Simulation summary

Q: What does HSE06 give for CsCu3S2 [P-3m1, trigonal] (uniaxially strained by -1.5% along [1-100])?
A: The calculated minimum direct band gap is 2.663 eV.

Task: estimate the PBE result for AuCuSn2 [Pnnm, orthorhombic] (uniaxially strained by -1% along [010]).
Answer: electronic density of states near the Fermi level (within about 0.2 eV) 0.333 states/eV per atom, strain energy per atom 0.261 meV atom⁻¹ and stress along the uniaxial loading direction (positive for tension) -0.514 GPa

Task: estimate the r2SCAN result for RuNi [R-3m] (+3% biaxial strain in the (0001) plane).
Answer: a 2.679 Å, c 12.27 Å, density 10.43 g cm⁻³, average nearest-neighbor distance 2.564 Å, shortest Ru nearest-neighbour distance 2.564 Å and longest Ru–X distance (X = first-shell neighbor) 2.679 Å

Task: estimate the PBEsol result for AgInPb2 [P-6m2, hexagonal].
Answer: mean atomic volume 27.2 Å³ per atom

Q: What does PBE give for Ta2TiC3 [P-3m1, trigonal] ((11-20) plane strained biaxially by -0.75%)?
A: The mean atomic volume is 10.8 Å³ per atom.

Task: estimate the SevenNet-0 (machine-learned potential) result for Mg3SSeTe [P3m1, trigonal].
Answer: minimum optical phonon frequency ω_min at the Γ point (imaginary modes negative) 49.08 cm⁻¹

Q: What does PBEsol give for Sc4AlGaN6 [C2/m, monoclinic]?
A: The mean atomic volume is 10.5 Å³ per atom.

Q: What does MACE-MPA-0 (machine-learned potential) give for Mg4SSeTe2 [P3m1]?
A: The incompressibility is 44 GPa.

Q: What does SevenNet-l3i5 (machine-learned potential) give for MnCoB8 [P2/m, monoclinic]?
A: The incompressibility is 204 GPa.

Q: What does PET-OMat-S (machine-learned potential) give for Mn3Co3Ga2 [P-4m2, tetragonal]?
A: The ΔHf is -0.10 eV per atom.

Task: estimate the PBEsol result for Sr2ZrRuO6 [C2/m, monoclinic] (uniaxially strained by -0.75% along [100]).
Answer: electronic density of states near the Fermi level (within about 0.2 eV) 0.258 states/eV per atom, degree of spin polarisation around EF -94.83 %, highest spin magnetic moment among all atomic sites 1.060 μ_B, strain energy per atom 0.452 meV atom⁻¹ and stress along the uniaxial loading direction (positive for tension) -1.451 GPa

Q: What does PBE+D3(BJ) give for Cu2PBr [P3m1, trigonal] (remark: doubtful: the k-mesh, or the interpolation on it, may be too coarse)?
A: The electronic density of states near the Fermi level (within about 0.4 eV) is 0.426 states/eV per atom.

Q: What does PBEsol give for zinc blende SiGe [F-43m, cubic] (shear strain of +2.25% between the [110] and [001] directions)?
A: The strain energy per atom is 2.348 meV atom⁻¹ and the shear component of the stress tensor is 1.574 GPa.

Task: estimate the LAK result for SiC (silicon carbide) [P-6m2, hexagonal].
Answer: electronic density of states near the Fermi level (within about 0.2 eV) 0.249 states/eV per atom and Fermi velocity averaged over the Fermi surface 11.79 10⁵ m/s

Task: estimate the MACE-MPA-0 (machine-learned potential) result for SnGeSeTe [R3m, rhombohedral] (remark: without LO-TO splitting).
Answer: highest-frequency Γ mode without LO–TO splitting 168 cm⁻¹

Q: What does SevenNet-0 (machine-learned potential) give for Sr2HfRuO6 [P4/mmm, tetragonal] ((100) plane strained biaxially by -0.8%)?
A: The strain energy per atom is 1.377 meV atom⁻¹ and the direction-averaged in-plane stress σip (positive for tension) is -2.064 GPa.

Task: estimate the LDA result for WTi3O8 [C2/m, monoclinic] ((001) plane strained biaxially by -1%) (remark: doubtful).
Answer: strain energy per atom 1.688 meV atom⁻¹ and direction-averaged in-plane stress σip (positive for tension) -2.619 GPa

Q: What does r2SCAN give for Al2Zr2O7 [C2/m, monoclinic] (under 4 GPa pressure)?
A: The calculated minimum direct band gap is 3.992 eV.

Task: estimate the vdW-DF result for WS2 (tungsten disulphide) [P63/mmc, hexagonal] (under 3 GPa pressure).
Answer: enthalpy relative to the R3m phase 1.95 meV atom⁻¹

Q: What does PBEsol give for elpasolite cesium lithium yttrium chloride (+2% uniaxial deformation along [110], cell otherwise fixed)?
A: The total (electronic + ionic) dielectric constant is 11.2.

Task: estimate the SevenNet-l3i5 (machine-learned potential) result for SrFBr [P63/mmc, hexagonal].
Answer: mean atomic volume 23.8 Å³ per atom

Q: What does PBEsol give for Al3PAs2 [Cm, monoclinic]?
A: The ΔHf is -0.48 eV per atom.

Task: estimate the LDA result for PbGaSnH [P3m1, trigonal].
Answer: calculated energy gap 0.00 eV

Q: What does PBEsol give for La3Si2N3O4 [I-4m2, tetragonal]?
A: The ΔHf is -2.33 eV per atom.

In experiments on LuAuSn (F-43m), the volume is 23.58 Å³/atom (diffraction).
Task: estimate the PBEsol result for LuAuSn [P63mc, hexagonal].
Answer: mean atomic volume 22.0 Å³ per atom

Q: What does MACE-MPA-0 (machine-learned potential) give for InGaN2 [Cm, monoclinic] (-2.25% biaxial (010) strain at constant perpendicular cell length)?
A: The strain energy per atom is 13.93 meV atom⁻¹ and the direction-averaged in-plane stress σip (positive for tension) is -7.559 GPa.

Task: estimate the PBEsol result for half-Heusler yttrium palladium bismuthide.
Answer: ΔHf -0.98 eV per atom

Task: estimate the PBEsol result for MnNi2Si [Pm-3m] (remark: not the ground state).
Answer: mean atomic volume 11.3 Å³ per atom

Task: estimate the r2SCAN+D3(BJ) result for Cd3Br4Cl2 [P-1, triclinic] (-3.6% biaxial (100) strain at constant perpendicular cell length).
Answer: electron effective mass 0.30 m_e

Task: estimate the PBE result for Ga2AlP3 [P3m1, trigonal] (uniaxially strained by +1.2% along [1-100]).
Answer: strain energy per atom 1.208 meV atom⁻¹ and stress along the uniaxial loading direction (positive for tension) 1.527 GPa

Experiment gives unstrained H2O (I41/amd) a volume of 6.20 Å³/atom (diffraction).
Task: estimate the revPBE+D3 result for ice VIII (water) ((001) plane strained biaxially by +0.5%).
Answer: mean atomic volume 5.7 Å³ per atom

Q: What does GLLB-SC give for RbAgO [I4/mmm, tetragonal]?
A: The electron effective mass is 0.64 m_e.